fcc iridium by RPBE → density of electronic states g(E) within roughly 0.2 eV on either side of the Fermi level 0.990 states/eV per atom, average vF 7.414 10⁵ m/s, direction-averaged Drude plasma frequency 10.29 eV, orientation-averaged ρλ product 3.765 10⁻¹⁶ Ω m²; vs experimental value: Ir (Fm-3m): product of resistivity and mean free path = 3.8 10⁻¹⁶ Ω m² (film, 295 K, by Fuchs' model, Fuchs-Sondheimer fit of resistivity against thickness)
ordered Zr0.5Ti1.5Te2P, nanosheet, +4.5% in-plane biaxial strain by GGA-PBE → density of electronic states g(E) within roughly 0.2 eV on either side of the Fermi level 0.387 states/eV per atom
In5Sn (C2/m), ε_biax = +0.75% in the (010) plane by GGA-PBE → density of electronic states g(E) within roughly 0.2 eV on either side of the Fermi level 0.499 states/eV per atom, E_strained − E_unstrained 0.288 meV per atom, average in-plane stress (tensile positive) 0.128 GPa
TiIr2PtSi4 (Pm) by r2SCAN+rVV10 → density of electronic states g(E) within roughly 0.2 eV on either side of the Fermi level 0.443 states/eV per atom
PdInAl (F-43m) by GGA-PBE → density of electronic states g(E) within roughly 0.2 eV on either side of the Fermi level 0.386 states/eV per atom, average vF 11.21 10⁵ m/s, VRH shear modulus G 23.42 GPa, Young's modulus (Voigt–Reuss–Hill average) 64.80 GPa, elastic stiffness c11 122.9 GPa, elastic stiffness c12 77.29 GPa
Cu2FeGeTe4 (I-42m), P = 4 GPa by rSCAN → density of electronic states g(E) within roughly 0.2 eV on either side of the Fermi level 0.209 states/eV per atom, spin polarization P close to the Fermi level -14.04 %, largest local spin magnetic moment μ_spin 3.058 μB
YVS6, nanosheet, +4.8% in-plane biaxial strain by DFT-LDA → density of electronic states g(E) within roughly 0.2 eV on either side of the Fermi level 0.379 states/eV per atom, spin polarization P close to the Fermi level 64.43 %, largest local spin magnetic moment μ_spin 0.654 μB
CoPt (P-6m2), using the CoCu cell parameters by DFT-LDA → density of electronic states g(E) within roughly 0.2 eV on either side of the Fermi level 0.925 states/eV per atom, average vF 4.180 10⁵ m/s, spin polarization P close to the Fermi level -54.44 %, largest local spin magnetic moment μ_spin 1.650 μB; vs experimental value: unstrained CoPt (CuAuI type, P4/mmm): ordered moment = 1.6 μB (for Co, ordered)
Li4BaMgSi2 (Pmm2), ε_biax = -1.2% in the (100) plane by DFT-LDA (remark: doubtful: the average over energy may be far from the value at the Fermi level itself, and can even change the other way) → density of electronic states g(E) within roughly 0.2 eV on either side of the Fermi level 0.172 states/eV per atom
ordered Ga2S1.5Te1.5 (C2/m), using the As4S3Te3 cell parameters by rVV10 → density of electronic states g(E) within roughly 0.2 eV on either side of the Fermi level 0.300 states/eV per atom
KCu4As2 (R-3m), +3% biaxial strain in the (0001) plane, other dimensions held by GGA-PBE → density of electronic states g(E) within roughly 0.2 eV on either side of the Fermi level 0.326 states/eV per atom, E_strained − E_unstrained 17.36 meV per atom, average in-plane stress (tensile positive) 4.784 GPa
NiAs-type PtSb (P63/mmc), input structure in space group P63/mmc by WC → density of electronic states g(E) within roughly 0.2 eV on either side of the Fermi level 0.463 states/eV per atom, average vF 7.903 10⁵ m/s
LaIn3 (Pm-3m) by rev-vdW-DF2 (remark: doubtful) → density of electronic states g(E) within roughly 0.2 eV on either side of the Fermi level 0.504 states/eV per atom, average vF 6.150 10⁵ m/s
BaPbH6 (R-3m), at 4 GPa by GGA-PBEsol (remark: doubtful) → density of electronic states g(E) within roughly 0.2 eV on either side of the Fermi level 0.024 states/eV per atom
Cd2TeS (P4/mmm) by TPSS → density of electronic states g(E) within roughly 0.2 eV on either side of the Fermi level 0.178 states/eV per atom, average vF 5.092 10⁵ m/s
Ni2Cu3 (C2/m) by DFT-LDA (remark: doubtful) → density of electronic states g(E) within roughly 0.2 eV on either side of the Fermi level 0.770 states/eV per atom
LaInGa (P-6m2) by GGA-PBEsol → density of electronic states g(E) within roughly 0.2 eV on either side of the Fermi level 0.553 states/eV per atom, average vF 4.969 10⁵ m/s
MoTiTe4 (P4/mmm), -0.75% biaxial strain in the (001) plane by GGA-PBEsol → density of electronic states g(E) within roughly 0.2 eV on either side of the Fermi level 1.158 states/eV per atom, spin polarization P close to the Fermi level 0.47 %, largest local spin magnetic moment μ_spin 1.187 μB, E_strained − E_unstrained 0.683 meV per atom, average in-plane stress (tensile positive) -0.562 GPa
TaSnSSe3, nanosheet by revPBE → density of electronic states g(E) within roughly 0.2 eV on either side of the Fermi level 0.397 states/eV per atom
ordered Hf0.5Zr0.25Ti0.25N (P2/m), -1.5% biaxial strain in (001), no Poisson relaxation by GGA-PBEsol → density of electronic states g(E) within roughly 0.2 eV on either side of the Fermi level 0.365 states/eV per atom, E_strained − E_unstrained 10.43 meV per atom, average in-plane stress (tensile positive) -10.22 GPa
Ba2SrIrO6 (Fm-3m), [001] axis strained by -3%, remaining dimensions unchanged by GGA-PBEsol (remark: not the ground state; doubtful) → density of electronic states g(E) within roughly 0.2 eV on either side of the Fermi level 0.862 states/eV per atom, spin polarization P close to the Fermi level 25.68 %
HfZrCN (R3m) by PBEsol+SOC → density of electronic states g(E) within roughly 0.2 eV on either side of the Fermi level 0.236 states/eV per atom, average vF 8.542 10⁵ m/s
WN (P63mc) by r2SCAN meta-GGA → density of electronic states g(E) within roughly 0.2 eV on either side of the Fermi level 0.659 states/eV per atom, average vF 4.105 10⁵ m/s
ordered SnCdSe1.5Te0.5 (Pmmm), using the Sn2Ge2Se3Te cell parameters by GGA-PBE → density of electronic states g(E) within roughly 0.2 eV on either side of the Fermi level 0.188 states/eV per atom